We ran r2SCAN linear response, Monte Carlo on Na2CoS2 (No. 115) and found that its antiferromagnetic ordering temperature T_N from linear-response exchange parameters is 180 K.
When NaRhF6 (No. 119) (transition: Néel) is calculated with r2SCAN linear response, Monte Carlo, the antiferromagnetic ordering temperature T_N from linear-response exchange parameters is 28 K.
When Ba3Co3O8 (No. 4) (transition: Néel) is calculated with r2SCAN+U linear response, Monte Carlo, the antiferromagnetic ordering temperature T_N from linear-response exchange parameters is 400 K.
We ran r2SCAN linear response, Monte Carlo on Ni2RuSe6 (No. 29) (transition: Néel) and found that its antiferromagnetic ordering temperature T_N from linear-response exchange parameters is 121 K.
When RbCuMnS2 (No. 119) is calculated with r2SCAN linear response, Monte Carlo, the antiferromagnetic ordering temperature T_N from linear-response exchange parameters is 237 K.
We ran r2SCAN linear response, Monte Carlo on K2CoPdF6 (P4/mmm) and found that its antiferromagnetic ordering temperature T_N from linear-response exchange parameters is 546 K.
When infinite-layer SrFeO2 is calculated with r2SCAN linear response, Monte Carlo, the antiferromagnetic ordering temperature T_N from linear-response exchange parameters is 431 K. In experiments on SrFeO2 (P4/mmm), the Néel temperature is 473 K (by neutron diffraction and Mössbauer spectroscopy, on a powder).
When Cs2TcI5 (No. 123) (transition: Néel) is calculated with r2SCAN linear response, Monte Carlo, the antiferromagnetic ordering temperature T_N from linear-response exchange parameters is 139 K.
When SrCuO2 (No. 131) is calculated with r2SCAN linear response, Monte Carlo, the antiferromagnetic ordering temperature T_N from linear-response exchange parameters is 312 K. In the lab, SrCuO2 (Cmcm) shows a Néel temperature of 5 K (zigzag double-chain compound).
When YCuO3 (No. 167) is calculated with r2SCAN linear response, Monte Carlo, the antiferromagnetic ordering temperature T_N from linear-response exchange parameters is 754 K.
We ran r2SCAN linear response, Monte Carlo on MgNiTc2O6 (No. 155) (transition: Néel) and found that its antiferromagnetic ordering temperature T_N from linear-response exchange parameters is 449 K.
When CaCoN (No. 131) is calculated with r2SCAN linear response, Monte Carlo, the antiferromagnetic ordering temperature T_N from linear-response exchange parameters is 627 K.